DFT results

When a sheet of VPO3 (two layers, parallel, O over a deeper O) is calculated with r²SCAN+rVV10 (remark: doubtful: it includes the strain energy of another functional's geometry), the bilayer E_bind per unit area is 1.704 J/m^2. We ran GGA-PBEsol on Zn2CdMgTe4 [No. 156] (1 + 1 superlattice) and found that its heat of formation is -0.48 eV atom⁻¹. When WSeS [No. 164] (2 + 2 superlattice) is calculated with r²SCAN+D3(BJ), the reciprocal of the direction-averaged inverse hole effective mass is 0.753 m_e and the highest Γ-point phonon frequency of the simulation cell is 427.4 cm⁻¹. When GaAlPAs [No. 115] (4 + 4 superlattice) is calculated with GGA-PBEsol, the density is 3.912 g/cm³, the mean nearest-neighbor separation is 2.394 Å, the unit-cell parameter a is 3.933 Å, the c is 22.24 Å, the Ga–neighbour distance averaged over the 4 closest atoms is 2.405 Å and the Al–neighbour distance averaged over the 4 closest atoms is 2.412 Å. When BiNa3 (6-layer polytype, P63/mmc) is measured, the band gap is 0.07 eV (film, 3 layers, 4.5 K, scanning tunnelling spectroscopy). When hexagonal BiNa3 [No. 194] is calculated with HSE06+D3(BJ), the theoretical bandgap energy is 0.24 eV. We ran r2SCAN meta-GGA on NiAuMg2 [P4/mmm] and found that its DOS within ~0.4 eV of E_F is 0.455 states/eV per atom. When NbTaCN [No. 187] (4 + 4 superlattice) is calculated with MS2, the DOS within ~0.4 eV of E_F is 0.457 states/eV per atom. When Co3Fe [No. 25] is calculated with optB86b-vdW, the DOS within ~0.4 eV of E_F is 1.275 states/eV per atom, the spin polarization near the Fermi level is -45.78 % and the largest local magnetic moment (spin contribution) is 2.426 μB. We ran r2SCAN meta-GGA on Ga3AlSb2As2 [Amm2] (1 + 1 superlattice) and found that its V/N is 25.8 Å³ per atom. When CsRbCu2S4 [Amm2] (3 + 3 superlattice) is calculated with r²SCAN+D3(BJ) (remark: doubtful: it includes the strain energy of another functional's geometry), the heat of formation is -0.71 eV atom⁻¹. We ran r2SCAN meta-GGA on In2PSb [No. 160] and found that its DOS within ~0.4 eV of E_F is 0.054 states/eV per atom. When a 2D sheet of CdI2 (two layers, turned 180°, I over a deeper I) is calculated with GGA-PBEsol, the theoretical minimum direct band gap is 2.436 eV. We ran PET-OMAD-S (machine-learned potential) on Ga2In2Sb3P [No. 35] (1 + 1 superlattice) and found that its isotropic aggregate V_S is 2.039 km/s and its θ_D from elastic constants is 220.6 K. We ran DFT-LDA on a 2D sheet of SnS2 (two layers, parallel, S over S) and found that its E_vac − E_CBM is 5.60 eV. When W2Mo2S4Se3Te [No. 6] (2 + 2 superlattice) is calculated with rSCAN (remark: doubtful: it includes the strain energy of another functional's geometry), the heat of formation is -0.74 eV atom⁻¹. When a 2D sheet of InSbSeTe2 is calculated with HSE06@PBE, the theoretical bandgap energy is 1.05 eV. We ran GGA-PBE on NbZrHfN3 [No. 156] and found that its DOS within ~0.4 eV of E_F is 0.363 states/eV per atom. When a sheet of BSb (two layers, turned 180°, Sb over Sb) is calculated with DFT-LDA, the bilayer E_bind per unit area is 0.201 J/m^2. We ran GGA-PBE on ZrHfC2 [No. 187] and found that its heat of formation is -0.78 eV atom⁻¹. When a 2D sheet of WS2 (two layers, turned 180°, S over W) is calculated with SCAN, the theoretical minimum direct band gap is 1.927 eV. When a 2D sheet of BiSbSe2Te is calculated with HSEsol, the theoretical minimum direct band gap is 1.724 eV. When NaCsS [No. 129] is calculated with PBE+D3(BJ), the static dielectric constant is 8.9. When RuBiO3 [No. 161] is calculated with r2SCAN meta-GGA, the heat of formation is -1.09 eV atom⁻¹. We ran PET-OMat-S (machine-learned potential) on In2AlScN4 [No. 13] (2 + 2 superlattice) and found that its K_0 is 180 GPa. We ran revPBE+D3(BJ) on a sheet of CuI (two layers, parallel, I over I) and found that its ionization energy is 4.58 eV. We ran PET-OMAD-S (machine-learned potential) on AlCuPtAg [No. 123] (2 + 2 superlattice) and found that its V/N is 14.2 Å³ per atom. We ran DFT-LDA on Mo2TiHfCN3 [No. 156] (1 + 1 superlattice) (remark: doubtful) and found that its DOS within ~0.4 eV of E_F is 0.631 states/eV per atom. We ran r²SCAN+rVV10 on a 2D sheet of Bi2PbTe4 (two layers, turned 180°, Te over a deeper Te) and found that its theoretical bandgap energy is 0.90 eV. When a 2D sheet of MoSe2 (two layers, turned 180°, Se over Se) is calculated with rev-vdW-DF2, the bilayer E_bind per unit area is 0.235 J/m^2. We ran DFT-LDA on Mo2W2NbTa [No. 39] (2 + 2 superlattice) and found that its Nb–neighbour distance averaged over the 8 closest atoms is 2.754 Å. When a 2D sheet of GaInSeTe is calculated with DFT-LDA (remark: doubtful: it includes the strain energy of another functional's geometry), the heat of formation is -0.29 eV atom⁻¹. When a 2D sheet of GeSSe (two layers, turned 180°, S over S) is calculated with DFT-LDA (remark: doubtful), the work function is 5.69 eV.